Simulation summary

PBE gives the wurtzite indium phosphide(10-10) surface (thickness t = 10.9 Å) an avg. NN distance r<sub>NN</sub> of 2.540 Å, a film thickness (nucleus to nucleus) of 9.053 Å and a minimum interatomic distance of 2.477 Å. r²SCAN predicts that the (100) surface of calcium diantimonide (CaSb<sub>2</sub>) (Cmcm, No. 63) (thickness t = 11.4 Å) (remark: doubtful: it includes the strain energy of another functional's geometry) has a surface energy σ of 0.7 J/m2. revPBE+D3(BJ) gives γ-bismuth stannate (remark: doubtful: it includes the strain energy of another functional's geometry) a ΔH<sub>f</sub> of -1.5 eV per atom. PW91 gives KNbO3 (Amm2) an average volume per atom of 14 A^3/atom. As measured, it has a volume of 12.94 Å³/atom (diffraction). PBE predicts that a neutral copper vacancy defect in copper disulfide (CuS<sub>2</sub>) (Pa-3, No. 205) (24 atoms/cell) has a N(E) within ~0.4 eV of E<sub>F</sub> of 0.502 states/eV per atom. LDA predicts that the SiGe(001) surface (C2/c, No. 15) (slab thickness 4.8 Å, H-passivated) has an electron affinity of 3.0 eV. PBE+D3(BJ) gives P substituting for Se (site 2 of 3) in Hf2ZrSe6 (P-3m1) (4.17% P) (remark: doubtful) a total spin magnetic moment of the cell of 0.296 μB and a largest single-site spin moment (m<sub>max</sub>) of 0.021 μB. r²SCAN gives body-centered cubic lithium metal an average volume per atom of 21 A^3/atom. As measured, it has a volume of 21.61 Å³/atom (293 K, diffraction).